At the rev-vdW-DF2 level, Na$_2$ReI$_6$ in R-3 shows a hole mass (harmonic mean over directions) of 2.034 m_e and a largest spin moment on one atom of 2.287 μB. At the PBE level, the (010) surface of CdHgZnTe3 in Cm (6.9 Å film) shows an electron affinity of 3.94 eV. According to BLYP, HfZrO$_4$(100) surface in Pmmn (7.1 Å film) (remark: doubtful: it includes the strain energy of another functional's geometry) has a surface energy of 0.83 J/m². At the PBE level, thortveitite-type Cu$_2$P$_2$O$_7$(110) surface (15.6 Å film) (remark: doubtful) shows a surface energy of 0.32 J/m². At the PBEsol level, AlNi in P4/mmm (remark: doubtful: the cell and its end members may not have kept one structure) shows an energy of mixing from Ni and Al in the Fm-3m structure of -653.7 meV/atom. At the r²SCAN+D3(BJ) level, a neutral phosphorus-site vacancy (V$_\text{P}$) (next to 2 Al and 2 In) in Al$_3$InP$_2$Sb$_2$ in P1 (32-atom cell) shows a calculated widest gap near the Fermi level of 0.414 eV and a calculated gap between filled and empty levels of 0.000 eV. According to PET-OMat-S (machine-learned potential), TiTa$_2$Ru$_3$ in P4/mmm has an elastic constant C44 of 74.93 GPa. At the PBE level, BaSr3O2I4 in Cm shows a mean electron mass of 0.31 electron masses. At the Stillinger-Weber (force field) level, Zn3SSeTe in Cm, monoclinic shows a lowest optical phonon at the zone centre (negative if imaginary) of 91.41 cm⁻¹. In experiments on SrPt5 (P6/mmm), the volume is 18.35 Å³/atom (diffraction). According to MACE-MPA-0 (machine-learned potential), SrPt5 in P6/mmm has a volume of 19.2 Å³ per atom. At the GW (G0W0 from PBE) level, GeSiS$_2$O$_2$ in C2 shows a calculated band gap of 4.91 eV. At the PBEsol level, the (010) surface of MgZnO2 in Cm (8.2 Å film) shows an electron affinity of 3.66 eV. According to PBEsol, Hf$_2$TiC$_3$(010) surface in Cmmm (20.3 Å film) has a mean distance to the nearest neighbour of 2.213 Å, a distance between the film's outermost nuclei of 18.11 Å and a shortest distance between two atoms of 2.094 Å. At the PBEsol level, the (100) surface of NbAsP in C2/m (4.0 Å film) shows a work function of 4.59 eV. At the HSEsol level, the (110) surface of ScAlN2 in P4/mmm (4.3 Å film) shows an ionization potential of 4.21 eV. According to r2SCAN, MgCdS$_2$(11-20) surface in R-3m (11.4 Å film) has a mean distance to the nearest neighbour of 2.529 Å, a distance between the film's outermost nuclei of 9.571 Å and a shortest distance between two atoms of 2.423 Å. According to PBE, KCaCO$_3$F(11-20) surface in P-6m2 (5.2 Å film) has a surface energy of 0.40 J/m². According to PBE, an ultrathin sheet of HfTeSe has a work function of 4.88 eV. According to LDA+U, a vanadium-for-tungsten substitution in 2H-WSe$_2$ (under -0.5% of biaxial strain in the (0001) plane, 25% V) has a net spin moment of the cell of 1.002 μB and a largest spin moment on one atom of 1.271 μB. Experiment gives undoped CdS (P63mc) a band gap of 2.42 eV. At the PBEsol level, neutral fluorine in an interstitial position (F$_\text{i}$) in wurtzite CdS in P6$_3$mc (36-atom cell) shows a calculated widest gap near the Fermi level of 1.177 eV and a calculated gap between filled and empty levels of 0.000 eV. At the PBE level, Li$_4$AgCuSb$_2$ in R3m shows an elastic constant C13 of 15.57 GPa, an elastic constant C33 of 120.4 GPa and an elastic constant C44 of 23.11 GPa. At the PBEsol level, Pb substituting for Ag in hexagonal Ag2O in P-3m1 (1 in 18) shows a density of states within about 0.4 eV of the Fermi level of 0.479 states/eV per atom. At the PBEsol level, a bismuth-for-zirconium substitution (Bi$_\text{Zr}$) in Sr$_2$ZrTiO$_6$ in I4/m (1 in 4) shows a lattice constant a of 5.627 Å, a lattice constant c of 8.138 Å, a mean distance from the doped site to its 6 nearest neighbours of 2.179 Å and a change in volume per atom of 1.625 %. According to PBE+D3(BJ), an ultrathin sheet of GaS in P-6m2 (4 layers) has a cleavage energy of 0.31 J/m².